Q: What does DFT-r2SCAN give for YLaO2 in P4mm?
A: The compression modulus is 52 GPa.

Task: estimate the DFT-r2SCAN result for Mn2Fe2NiBi4 in C2/m.
Answer: compression modulus 51 GPa

Q: What does DFT-r2SCAN give for chalcopyrite AgGaSe2 in I-42d?
A: The compression modulus is 57 GPa.
Experiment gives it a bulk modulus of 54.8 GPa (chalcopyrite).

Q: What does DFT-r2SCAN give for Sn4Ti3Hf2N3 in R3m?
A: The compression modulus is 131 GPa.

Q: What does DFT-r2SCAN give for WC-type TaN?
A: The compression modulus is 361 GPa.
Measurements on TaN (P-6m2) find a bulk modulus of 369 GPa (powder, synchrotron XRD in a diamond anvil cell to 41 GPa).

Q: What does DFT-r2SCAN give for OsCuO4 in I41md?
A: The compression modulus is 185 GPa.

Q: What does DFT-r2SCAN give for BeP2 in C2/c?
A: The compression modulus is 95 GPa.

Task: estimate the DFT-r2SCAN result for Hf2ScY2Ge4 in P21/c.
Answer: compression modulus 103 GPa